Computed values

compound  symmetry  system  theory  result  expt.
Cd5Se4Te  I-4  -  HSE06  calculated smallest direct gap 1.434 eV  CdSe0.8Te0.2 (alloy, P63mc): band gap = 1.56 eV (film, optical absorption)
NaAlPo2  I4/mcm  -  PBEsol  calculated smallest direct gap 0.786 eV  -
cubic RbBaHgBi  F$\bar{4}$3m  -  HSE03  calculated smallest direct gap 1.273 eV; hole effective mass (harmonic mean over directions) 0.402 m₀  -
trigonal LaH$_{2}$I  P$\bar{3}$m1  freestanding sheet, 2L  HSE06+D3  calculated smallest direct gap 3.450 eV; hole effective mass (harmonic mean over directions) 0.919 m₀  -
monoclinic BaLaAgS$_{3}$  P2$_{1}$/m  (010) surface, 6.4 Å thick  HISS+SOC  calculated smallest direct gap 2.598 eV  -
rhombohedral Ga$_{3}$AlP$_{2}$Sb$_{2}$  R3m  (11$\bar{2}$0) surface, 10.2 Å thick  HSE06  calculated smallest direct gap 1.342 eV  -
monoclinic WSSe  Pm  -  HISS  calculated smallest direct gap 2.079 eV; hole effective mass (harmonic mean over directions) 0.651 m₀  WSSe (alloy, P63/mmc): optical gap = 1.77 eV (1 layer, micro-photoluminescence peak)
monoclinic K$_{2}$HgSeTe  P2$_{1}$/m  -  HSE06  calculated smallest direct gap 1.504 eV  -
CdInSbSe  -  thin (11$\bar{2}$0)-oriented layer, around 9 Å in thickness, indices relative to the ordered structure's axes  HSE06  calculated smallest direct gap 1.794 eV  -
cubic TaRuFeAl  F$\bar{4}$3m  -  HISS  calculated smallest direct gap 1.795 eV; hole effective mass (harmonic mean over directions) 0.433 m₀  -
monoclinic Cu$_{2}$HgGeSTe$_{3}$  Cm  (010) surface, 4.2 Å thick  HSE06  calculated smallest direct gap 1.819 eV  -
HfZrS4  C2/c  sheet, 2 layers  HSE06+D3  calculated smallest direct gap 1.990 eV  -
monoclinic K$_{5}$AuCl$_{4}$  C2/m  (010) surface, 8.9 Å thick  optPBE-vdW  calculated smallest direct gap 3.069 eV  -
orthorhombic Cd$_{4}$HgSeTe$_{4}$  Imm2  (100) surface, 9.1 Å thick  HSE06  calculated smallest direct gap 1.960 eV  -
NaLi2LaP2  P-3m1  -  optB88-vdW  calculated smallest direct gap 1.109 eV  -
cubic potassium hexafluoronickelate(IV)  Fm$\bar{3}$m  (110) surface, 8.6 Å thick  PBEsol+U  calculated smallest direct gap 1.982 eV  -